DFT results

cubic KSnI3, at 1.5 GPa; DFT-PBE (remark: doubtful: the gap is so narrow that the bands may be crossed or inverted); calculated direct band gap: 0.062 eV
LaGdCu2O4 (C2/m, monoclinic); DFT-PBE; cell volume per atom: 17 Å3/atom
Co7Cu (C2/m, monoclinic), +1% uniaxial strain along [001]; DFT-PBEsol; average DOS within approximately ±0.2 eV of the Fermi level: 1.078 states/eV per atom; spin polarization near the Fermi level: -71.76 %; maximum spin magnetic moment on a single atom: 1.672 Bohr magnetons; elastic strain energy: 0.475 meV per atom; uniaxial stress σ (positive in tension): 1.752 GPa
Ti3CuAl2 (P2/m), +2% biaxial strain in the (001) plane, other dimensions held; DFT-PBE; average DOS within approximately ±0.2 eV of the Fermi level: 1.024 states/eV per atom; spin polarization near the Fermi level: -7.66 %; maximum spin magnetic moment on a single atom: 0.387 Bohr magnetons; elastic strain energy: 10.03 meV per atom; mean biaxial stress (tension positive): 5.064 GPa
CdI2-type PdTe2, -2% biaxial strain in the (0001) plane; DFT-PBEsol; minimum optical phonon frequency ω_min at the Γ point (imaginary modes negative): 85.74 cm-1
Co2Pd (P-3m1, trigonal), -0.75% uniaxial strain along [0001]; DFT (LDA); average DOS within approximately ±0.2 eV of the Fermi level: 0.931 states/eV per atom; average v_F: 3.553 10⁵ m/s; spin polarization near the Fermi level: -61.01 %; maximum spin magnetic moment on a single atom: 1.780 Bohr magnetons
Na2MoO4 (Fd-3m), +0.5% uniaxial strain along [001]; DFT (r2SCAN); cell volume per atom: 13 Å3/atom; vs expt.: unstrained Na2MoO4 (Fd-3m): volume = 13.50 Å³/atom (298 K, diffraction)
ZnSiN2 (P3m1); PET-OMat-S (machine-learned potential); cell volume per atom: 11 Å3/atom
Ag2In (Cm), +2.4% biaxial strain in the (001) plane; LAK; average DOS within approximately ±0.2 eV of the Fermi level: 0.227 states/eV per atom
cubic Y2O3, -3% biaxial strain in the (001) plane; DFT-PBEsol; m_e*: 0.53 mₑ
CoFe3B2 (Fmm2, orthorhombic); DFT-PBE; calculated bandgap: 0.0 eV
CuAu-ordered Ga2PAs, -1% biaxial strain in the (001) plane; GFN1-xTB (tight binding) (remark: without LO-TO splitting); highest optical phonon frequency at Γ: 300 cm-1